## CuNbCO5 in P-1
r2SCAN+rVV10 results
remark: the magnetic order is undecided
largest atomic moment: 0.70 μB
magnetisation: 0.00 T
lead of parallel spins over the best other order: -36 meV per magnetic atom

## monoclinic zinc oxide Zn2O in P2_1
r²SCAN results
formation energy: -1.04 eV per atom

## monoclinic nickel tin oxide Ni3SnO5 in C2
r2SCAN+U+rVV10 results
density: 6.58 g/cm³
energy above competing phases: 88 meV/atom

## monoclinic AgCO2F2 in P2_1/c
r²SCAN results
volume: 13.7 Å³ per atom

## orthorhombic cadmium manganese titanium oxide CdMn3Ti2O8 in Imm2
r2SCAN+U results
shear modulus: 48 GPa
Young's modulus: 130 GPa

## BiPO4 in P213
r2SCAN, at 300 K with vibrations results
volume at 300 K with vibrations by r2SCAN: 13.41 Å³ per atom
measured: BiPO4 (P21/m): volume 13.44 Å³/atom (diffraction)

## monoclinic indium titanium iridium oxide InTiIrO5 in Cc
r2SCAN+U results
formation energy: -2.01 eV per atom

## hexagonal barium vanadium oxide BaVO3 in P6_3/mmc, double counting: following, bands: r2scan, kelvin: 600
r2SCAN+DMFT at 600 K, paramagnetic results
paramagnet's gap by DMFT: 0.0 eV
paramagnet's largest lasting local moment along one axis by DMFT: 0.68 μB
largest instantaneous local moment along one axis by DMFT: 1.66 μB

## tetragonal magnesium nickel oxide Mg4NiO5 in I4/m
HSE06 results
bulk modulus in HSE06: 175 GPa
shear modulus in HSE06: 128 GPa
Young's modulus in HSE06: 309 GPa

## triclinic europium platinum titanium telluride EuPtTiTe5 in P-1
r²SCAN results
density: 6.75 g/cm³
energy above competing phases: 131 meV/atom
cohesive energy: 3.82 eV/atom

## hexagonal rhenium osmium boride Re5Os4B in P-6m2
r²SCAN results
formation energy: -0.12 eV per atom

## orthorhombic CrO(PO4) in Pnma
r2SCAN+U results
volume: 12.0 Å³ per atom

## Sc2Te3 in Fddd, (001) surface
r²SCAN results
surface energy: 0.36 J/m²

## triclinic potassium lithium tin nitride K4LiSn2N3 in P1
r²SCAN results
formation energy: -0.22 eV per atom

## triclinic copper ruthenium oxide Cu3RuO5 in P-1
r²SCAN results
volume: 10.8 Å³ per atom

## orthorhombic aluminum tungsten oxide Al2W3O12 in Pbcn
r2SCAN+U results
formation energy: -2.53 eV per atom

## monoclinic copper indium aluminum telluride CuInAlTe4 in P2_1/m
r2SCAN+rVV10 results
density: 5.64 g/cm³
energy above competing phases: 30 meV/atom
cohesive energy: 3.29 eV/atom
states at Fermi level: 0.06 per eV per atom

## hexagonal vanadium molybdenum sulfide V2MoS6 in P6_3/mmc
r2SCAN+rVV10 results
remark: the magnetic order is undecided
net magnetic moment: 0.00 μB per atom

## orthorhombic strontium silver gallium selenide SrAg3GaSe4 in Pnma
r²SCAN results
density: 5.55 g/cm³
energy above competing phases: 56 meV/atom
cohesive energy: 3.36 eV/atom

## tetragonal Sc-Fe-Be compound ScFe4Be8 in I4/mmm
a learned potential, on a structure that the potential relaxed and DFT didn't results
volume by a learned potential, on a structure that it relaxed and DFT didn't: 9.81 Å³ per atom
formation energy by a learned potential, on a structure that it relaxed and DFT didn't: -0.168 eV per atom
energy above rivals by a learned potential, on a structure that it relaxed and DFT didn't: 50 meV per atom

## monoclinic CoWBO6 in C2
r2SCAN+U results
net magnetic moment: 0.00 μB per atom

## monoclinic gallium selenide Ga3Se4 in P2/c
r2SCAN+rVV10 results
density: 4.90 g/cm³
energy above competing phases: 27 meV/atom
cohesive energy: 3.51 eV/atom

## monoclinic B2O2S in P2_1/c
r2SCAN+rVV10 results
volume: 14.5 Å³ per atom

## orthorhombic BaPbO3, (010) facet
r²SCAN results
remark: may be polar
surface energy: 0.97 J/m²

## MgInAlSiAs4 in I-4
HSE06 results
computed least direct gap: 1.95 eV
density: 4.20 g/cm³
energy above competing phases: 5 meV/atom

## monoclinic nickel molybdenum oxide Ni2MoO5 in Cc
r2SCAN+U results
computed band gap: 2.00 eV

## rhombohedral ordered SnSe0.25S0.75 in R3
r2SCAN+rVV10 results
bulk modulus: 25 GPa

## orthorhombic bismuth aluminum ruthenium telluride BiAlRuTe5 in Pnma
r2SCAN+rVV10 results
net magnetic moment: 0.00 μB per atom

## orthorhombic MgNiFeSnSe4 in Pmmn
r2SCAN+rVV10 results
density: 5.52 g/cm³
energy above competing phases: 66 meV/atom
cohesive energy: 3.85 eV/atom
states at Fermi level: 0.60 per eV per atom

## CrSbS3 in Pnma
r²SCAN results
spin polarisation of a current along its best direction: 0.00 %
largest altermagnetic splitting: 0.00 eV
mean altermagnetic splitting: 0.000 eV
lead of the best altermagnetic order over the best other: -3.1 meV per magnetic atom

## monoclinic tantalum nitride TaN2 in C2/m
r2SCAN+rVV10 results
formation energy: -1.11 eV per atom

## tetragonal molybdenum boride Mo7B2 in P-4m2
r²SCAN results
formation energy: -0.23 eV per atom